DFT results

formula; space group; system; theory; remark; result; experiment
V6SnSb (vanadium tin antimonide); Pm-3, no. 200; -; PBEsol; -; "Poisson's ratio (Voigt–Reuss–Hill average) 0.336; speed of sound (longitudinal, polycrystalline) 5.948 km s⁻¹; vt (polycrystal) 2.956 km s⁻¹; elastic-constant Debye temperature TD 404.3 K"; -
SrPbO3; Pm-3m; -; HSE06; -; "Poisson's ratio (Voigt–Reuss–Hill average) 0.275; speed of sound (longitudinal, polycrystalline) 5.487 km s⁻¹; vt (polycrystal) 3.057 km s⁻¹; elastic-constant Debye temperature TD 411.3 K"; -
γ-CuCl; -; -; PBEsol; -; "Poisson's ratio (Voigt–Reuss–Hill average) 0.423; speed of sound (longitudinal, polycrystalline) 4.171 km s⁻¹; vt (polycrystal) 1.527 km s⁻¹; elastic-constant Debye temperature TD 194.3 K"; Poisson's ratio = 0.396 (zincblende, Hill average from single-crystal stiffnesses, ultrasonic pulse), longitudinal speed of sound = 3.512 km/s (zincblende, Hill average from single-crystal stiffnesses, ultrasonic pulse), transverse speed of sound = 1.456 km/s (zincblende, Hill average from single-crystal stiffnesses, ultrasonic pulse), Debye temperature = 180 K (from elastic constants, from measured elastic constants with the piezoelectric term)
He; Fm-3m, no. 225; at 4 GPa; r2SCAN+D3(BJ); -; Poisson's ratio (Voigt–Reuss–Hill average) 0.302; -
SnSiO4; F-43m; -; PBEsol; -; "Poisson's ratio (Voigt–Reuss–Hill average) 0.406; speed of sound (longitudinal, polycrystalline) 7.318 km s⁻¹; vt (polycrystal) 2.915 km s⁻¹; elastic-constant Debye temperature TD 348.9 K"; -
Co-Fe compound Co5Fe3; Cmmm, no. 65; -; PBEsol; -; "Poisson's ratio (Voigt–Reuss–Hill average) 0.334; speed of sound (longitudinal, polycrystalline) 6.184 km s⁻¹; vt (polycrystal) 3.085 km s⁻¹; elastic-constant Debye temperature TD 465.3 K"; -
Ta-Ru-Fe-In compound TaRuFeIn; F-43m, no. 216; -; HISS; -; "Poisson's ratio (Voigt–Reuss–Hill average) 0.244; speed of sound (longitudinal, polycrystalline) 5.866 km s⁻¹; vt (polycrystal) 3.413 km s⁻¹; elastic-constant Debye temperature TD 458.7 K"; -
BeO2 (beryllium oxide); Pa-3, no. 205; -; PBEsol; -; "Poisson's ratio (Voigt–Reuss–Hill average) 0.187; speed of sound (longitudinal, polycrystalline) 11.22 km s⁻¹; vt (polycrystal) 6.963 km s⁻¹; elastic-constant Debye temperature TD 1225 K"; -
W-Sn compound W3Sn; Pm-3n, no. 223; -; PBEsol; -; "Poisson's ratio (Voigt–Reuss–Hill average) 0.306; speed of sound (longitudinal, polycrystalline) 4.987 km s⁻¹; vt (polycrystal) 2.635 km s⁻¹; elastic-constant Debye temperature TD 344.4 K"; -
Ti-Mo-In compound TiMo4In; F-43m, no. 216; -; PBEsol; -; "Poisson's ratio (Voigt–Reuss–Hill average) 0.337; speed of sound (longitudinal, polycrystalline) 5.699 km s⁻¹; vt (polycrystal) 2.828 km s⁻¹; elastic-constant Debye temperature TD 368.9 K"; -
SnO2 (tin oxide); Fd-3m, no. 227; -; r2SCAN; -; "Poisson's ratio (Voigt–Reuss–Hill average) 0.245; speed of sound (longitudinal, polycrystalline) 5.597 km s⁻¹; vt (polycrystal) 3.253 km s⁻¹; elastic-constant Debye temperature TD 436.7 K"; "SnO2 (P42/mnm): Poisson's ratio = 0.291 (polycrystal, 293 K), longitudinal speed of sound = 7.05 km/s, Debye temperature = 570 K; SnO2 (rutile, P42/mnm): transverse speed of sound = 3.84 km/s"
Li-V-Pt-Cd compound LiVPtCd; F-43m, no. 216; -; optB88-vdW; -; "Poisson's ratio (Voigt–Reuss–Hill average) 0.362; speed of sound (longitudinal, polycrystalline) 4.252 km s⁻¹; vt (polycrystal) 1.978 km s⁻¹; elastic-constant Debye temperature TD 266.6 K"; -
ordered Ba0.25Ca0.75O; Pm-3m, no. 221; on the lattice of SrCa3O4; WC; -; "Poisson's ratio (Voigt–Reuss–Hill average) 0.291; speed of sound (longitudinal, polycrystalline) 7.259 km s⁻¹; vt (polycrystal) 3.938 km s⁻¹; elastic-constant Debye temperature TD 536.2 K"; -
La-Pt-Ag compound LaPt4Ag; F-43m, no. 216; -; r2SCAN; -; "Poisson's ratio (Voigt–Reuss–Hill average) 0.332; speed of sound (longitudinal, polycrystalline) 4.085 km s⁻¹; vt (polycrystal) 2.047 km s⁻¹; elastic-constant Debye temperature TD 258.2 K"; -
W-Pd compound WPd12; Im-3, no. 204; -; r2SCAN; -; "Poisson's ratio (Voigt–Reuss–Hill average) 0.363; speed of sound (longitudinal, polycrystalline) 4.514 km s⁻¹; vt (polycrystal) 2.096 km s⁻¹; elastic-constant Debye temperature TD 281.9 K"; -
Na9PTe3; Pm-3m, no. 221; -; PBEsol; -; "Poisson's ratio (Voigt–Reuss–Hill average) 0.245; speed of sound (longitudinal, polycrystalline) 3.780 km s⁻¹; vt (polycrystal) 2.198 km s⁻¹; elastic-constant Debye temperature TD 238.1 K"; -
Ne; Fm-3m, no. 225; at 4 GPa; r2SCAN+D3(BJ); -; Poisson's ratio (Voigt–Reuss–Hill average) 0.330; -
V-Fe-Co-Rh compound VFeCoRh; Pmmm, no. 47; -; r2SCAN; doubtful; "Poisson's ratio (Voigt–Reuss–Hill average) 0.302; speed of sound (longitudinal, polycrystalline) 5.850 km s⁻¹; vt (polycrystal) 3.114 km s⁻¹; elastic-constant Debye temperature TD 446.7 K"; -
Nb-Mn-Al compound Nb6MnAl; Pm-3, no. 200; -; HSE06; -; "Poisson's ratio (Voigt–Reuss–Hill average) 0.369; speed of sound (longitudinal, polycrystalline) 5.775 km s⁻¹; vt (polycrystal) 2.630 km s⁻¹; elastic-constant Debye temperature TD 346.3 K"; -
Kr; Fm-3m, no. 225; -; vdW-DF3-opt1; -; Poisson's ratio (Voigt–Reuss–Hill average) 0.264; -
Rb2PdH6 (rubidium palladium hydride); Fm-3m, no. 225; -; PBEsol0; -; "Poisson's ratio (Voigt–Reuss–Hill average) 0.289; speed of sound (longitudinal, polycrystalline) 2.863 km s⁻¹; vt (polycrystal) 1.558 km s⁻¹; elastic-constant Debye temperature TD 202.3 K"; -
Au3AsSe4; P-43m, no. 215; -; PBEsol; -; "Poisson's ratio (Voigt–Reuss–Hill average) 0.439; speed of sound (longitudinal, polycrystalline) 3.186 km s⁻¹; vt (polycrystal) 1.055 km s⁻¹; elastic-constant Debye temperature TD 121.6 K"; -
MgSnBr6 (magnesium tin bromide); R-3, no. 148; -; PBEsol; doubtful: two programs disagree under PBEsol; Poisson's ratio (Voigt–Reuss–Hill average) 0.245; -
W-Ir compound W3Ir; Pm-3n, no. 223; -; PBEsol; -; "Poisson's ratio (Voigt–Reuss–Hill average) 0.315; speed of sound (longitudinal, polycrystalline) 5.157 km s⁻¹; vt (polycrystal) 2.682 km s⁻¹; elastic-constant Debye temperature TD 359.2 K"; -
KB6 (potassium boride); Pm-3m, no. 221; -; N12; -; "Poisson's ratio (Voigt–Reuss–Hill average) 0.175; speed of sound (longitudinal, polycrystalline) 10.78 km s⁻¹; vt (polycrystal) 6.765 km s⁻¹; elastic-constant Debye temperature TD 1011 K"; -
La6C2BiSb; Fm-3m, no. 225; -; HSE06; -; "Poisson's ratio (Voigt–Reuss–Hill average) 0.233; speed of sound (longitudinal, polycrystalline) 4.210 km s⁻¹; vt (polycrystal) 2.485 km s⁻¹; elastic-constant Debye temperature TD 269.7 K"; -
FeCoIn; I4mm; -; r2SCAN; -; "Poisson's ratio (Voigt–Reuss–Hill average) 0.298; speed of sound (longitudinal, polycrystalline) 4.816 km s⁻¹; vt (polycrystal) 2.584 km s⁻¹; elastic-constant Debye temperature TD 352.1 K"; -
TlLiZnS2 (thallium lithium zinc sulfide); I-4m2, no. 119; -; PBEsol; doubtful; "Poisson's ratio (Voigt–Reuss–Hill average) 0.313; elastic-constant Debye temperature TD 214.6 K"; -
LiNbRuGe (lithium niobium ruthenium germanide); F-43m, no. 216; on the lattice of LiNbRuSi; LDA; -; "Poisson's ratio (Voigt–Reuss–Hill average) 0.312; speed of sound (longitudinal, polycrystalline) 6.321 km s⁻¹; vt (polycrystal) 3.303 km s⁻¹; elastic-constant Debye temperature TD 466.3 K"; -
FeAlGe; Pnma; -; r2SCAN; -; "Poisson's ratio (Voigt–Reuss–Hill average) 0.253; speed of sound (longitudinal, polycrystalline) 6.360 km s⁻¹; vt (polycrystal) 3.660 km s⁻¹; elastic-constant Debye temperature TD 513.8 K"; -
Ba-Cu-Zn compound BaCuZn3; Pm-3m, no. 221; -; PBEsol; -; "Poisson's ratio (Voigt–Reuss–Hill average) 0.276; speed of sound (longitudinal, polycrystalline) 3.829 km s⁻¹; vt (polycrystal) 2.132 km s⁻¹; elastic-constant Debye temperature TD 255.1 K"; -
Mg2Sc6N; Fm-3m; -; PBEsol; -; "Poisson's ratio (Voigt–Reuss–Hill average) 0.236; speed of sound (longitudinal, polycrystalline) 6.368 km s⁻¹; vt (polycrystal) 3.743 km s⁻¹; elastic-constant Debye temperature TD 450.7 K"; -